Simulation summary

| Compound | Space group | Case | Theory | Remark | Result | experimental value |
|---|---|---|---|---|---|---|
| CdSnS2 | P4/mmm | - | DFT (r2SCAN) | without LO-TO splitting | highest optical phonon frequency at Γ 189 cm-1 | - |
| BaPbBO3Br | P3, trigonal | - | DFT (LDA) | - | compression modulus 30 GPa | - |
| Ti4RhCu3 | P4mm, tetragonal | - | WC | - | average DOS within approximately ±0.2 eV of the Fermi level 0.673 states/eV per atom | - |
| ordered Cd0.75Hg0.25S0.5Te0.5 | P3m1, trigonal | - | DFT (r2SCAN) | - | unit-cell edge length a 4.397 angstrom; unit-cell parameter c 14.43 angstrom; ρ_calc 5.892 g/cm³; average nearest-neighbor distance 2.629 angstrom; d_min(Cd–first shell) 2.543 angstrom; longest Cd–neighbour distance in the first coordination sphere 2.848 angstrom | - |
| InScY4Sb6 | Cm, monoclinic | - | DFT (PBEsol) | - | mean atomic volume 34 Å^3/atom | - |
| CaIn2O4 | Cmcm, orthorhombic | - | BLYP | - | calculated direct band gap 1.332 eV | CaIn2O4 (orthorhombic, Pnma): band gap 3.88 eV (powder, diffuse reflectance) |
| HfTaWMo | Pmmm, orthorhombic | on the lattice of TiTaWMo | DFT (r2SCAN) | - | average DOS within approximately ±0.2 eV of the Fermi level 1.077 states/eV per atom; mean magnitude of the group velocity on the Fermi surface 5.676 10⁵ m/s; directionally averaged bare plasma frequency 8.689 eV; product of resistivity and electron mean free path, averaged over directions 4.654 10⁻¹⁶ Ω m² | - |
| ordered LiMg0.5Hg0.5F3 | R3, rhombohedral | - | DFT (PBEsol) | - | mean atomic volume 11 Å^3/atom | - |
| CaZn2GaSi | I-4m2, tetragonal | - | DFT (r2SCAN) | - | ρλ along the c-axis 72.82 10⁻¹⁶ Ω m² | - |
| CaZn2La | Fm-3m, cubic | - | LDA (VWN) | doubtful | mean magnitude of the group velocity on the Fermi surface 4.270 10⁵ m/s | - |
| SnSTe | P6_3mc, hexagonal | -1% uniaxial strain along [1-100] | HSE06+D3(BJ) | - | calculated band gap 0.0 eV | - |
| AlSiP | R3m, rhombohedral | +0.75% biaxial strain in the (11-20) plane | DFT (LDA) | - | mean atomic volume 20 Å^3/atom | - |
| tetragonal Cu2HgI4 | - | -1.5% uniaxial strain along [001] | MACE-MPA-0+D3(BJ) (machine-learned potential) | - | frequency of the lowest Γ-point optical mode (negative values denote imaginary frequencies) 32.39 cm-1 | - |
| In3AlN3P | P3m1, trigonal | - | hybrid DFT (HSE06) | - | formation energy -0.2 eV/atom | - |
| fluorite-type PtSn2 | Fm-3m | +1.2% biaxial strain in the (110) plane | PET-OMAD-S (machine-learned potential) | - | frequency of the lowest Γ-point optical mode (negative values denote imaginary frequencies) 118.7 cm-1 | - |
| ScTaB2 | Amm2, orthorhombic | - | DFT (PBEsol) | - | formation energy -0.7 eV/atom | - |
| CoInO4 | P2_1/c, monoclinic | - | hybrid DFT (HSE06) | doubtful | calculated band gap 0.8 eV | - |
| Hf3CN2 | I4/mmm, tetragonal | - | DFT (PBEsol) | - | second-order elastic constant C33 558.6 GPa; second-order elastic constant C44 163.3 GPa; directionally averaged bare plasma frequency 6.809 eV; intraband plasma frequency ωp (E ∥ ab) 7.521 eV; Drude ħω_p (c-axis component) 5.098 eV; product of resistivity and electron mean free path, averaged over directions 10.14 10⁻¹⁶ Ω m² | - |
| CdAlInGeSbAs3 | P1, triclinic | - | PET-OMat-S (machine-learned potential) | - | mean atomic volume 28 Å^3/atom | - |
| VNO2F6 | Cmmm, orthorhombic | at 4 GPa | r²SCAN+D3(BJ) | doubtful | mean atomic volume 11 Å^3/atom | - |
| Mg2ZnNi | P4/mmm, tetragonal | - | hybrid DFT (HSE06) | doubtful | mean magnitude of the group velocity on the Fermi surface 9.696 10⁵ m/s | - |
| SrBaNI | P-6m2, hexagonal | - | DFT (PBEsol) | - | electron band mass 0.64 m_e | - |
| ordered Ge0.25Si0.75 | P-4m2, tetragonal | - | DFT (PBEsol) | - | frequency of the lowest Γ-point optical mode (negative values denote imaginary frequencies) 116.0 cm-1; basal-plane (⊥ c) lattice thermal conductivity at T = 300 K 75.53 W/m-K | Ge0.25Si0.75 (alloy, amorphous): thermal conductivity 0.76 W/(m K) (298 K, sputtered film, out-of-plane) |
| Rb2SiF2Cl4 | C2/m, monoclinic | - | r²SCAN+SOC | - | electron band mass 0.62 m_e | - |